ScAg [Pm-3m], on the lattice of LaAg | PBEsol+U (remark: without LO-TO splitting) | highest optical phonon frequency at Γ 60 cm⁻¹
LaSc intermetallic [P4/mmm], -1% biaxial strain in the (001) plane | PET-OMat-S (machine-learned potential) (remark: without LO-TO splitting) | highest optical phonon frequency at Γ 152 cm⁻¹
SnPBr [P3m1], on the lattice of SnAsBr | DFT-LDA (remark: without LO-TO splitting) | highest optical phonon frequency at Γ 296 cm⁻¹
rock-salt HfC [Fm-3m], -2% uniaxial strain along [001] | MACE-MPA-0 (machine-learned potential) (remark: without LO-TO splitting) | highest optical phonon frequency at Γ 445 cm⁻¹
platinum selenide PtSe$_2$, sheet | DFT (PBE) (remark: without LO-TO splitting) | highest optical phonon frequency at Γ 223 cm⁻¹
GeS [R3m] | r2SCAN meta-GGA (remark: doubtful: it relaxed to a cell whose proportions differ from the given one's by over 8%; without LO-TO splitting) | highest optical phonon frequency at Γ 269 cm⁻¹
tungsten sulfide WS$_3$ [Pm-3m], -2.4% biaxial strain in the (111) plane | DFT (PBEsol) (remark: without LO-TO splitting) | highest optical phonon frequency at Γ 420 cm⁻¹
copper scandium gallium oxide Cu$_2$ScGaO$_4$ [P-3m1] | DFT (PBE) (remark: without LO-TO splitting) | highest optical phonon frequency at Γ 713 cm⁻¹
wurtzite InAs [P6$_3$mc] | DFT (PBEsol) (remark: without LO-TO splitting) | highest optical phonon frequency at Γ 213 cm⁻¹; vs observed: InAs (P63mc): highest zone-centre phonon 217.2 cm⁻¹ (nanostructure, 78 K, Raman scattering)
alpha-Sn | DFT-LDA (remark: without LO-TO splitting) | highest optical phonon frequency at Γ 196 cm⁻¹; vs observed: Sn (diamond cubic (alpha-Sn), Fd-3m): highest zone-centre phonon 198 cm⁻¹ (film, 300 K, Raman spectroscopy)
ZnSnPAs [Pmm2] | PET-OMat-S (machine-learned potential) (remark: without LO-TO splitting) | highest optical phonon frequency at Γ 301 cm⁻¹
zirconium tin telluride ZrSnTe [P4/nmm] | DFT-LDA (remark: without LO-TO splitting) | highest optical phonon frequency at Γ 219 cm⁻¹
ordered CdS$_{0.25}$Se$_{0.5}$Te$_{0.25}$ [P3m1], +2% biaxial strain in the (0001) plane | DFT (PBEsol) (remark: without LO-TO splitting) | highest optical phonon frequency at Γ 265 cm⁻¹
TiRuIrAl intermetallic [P4mm], +3% uniaxial strain along [001], other dimensions held | PET-MAD-S 1.6 (machine-learned potential) (remark: without LO-TO splitting) | highest optical phonon frequency at Γ 394 cm⁻¹
alpha-Sc | MACE-MPA-0 (machine-learned potential) (remark: without LO-TO splitting) | highest optical phonon frequency at Γ 224 cm⁻¹; vs observed: highest zone-centre phonon 230.5 cm⁻¹ (inelastic neutron scattering)
ScTaGa2 [Pmmm] | MACE-MPA-0 (machine-learned potential) (remark: without LO-TO splitting) | highest optical phonon frequency at Γ 217 cm⁻¹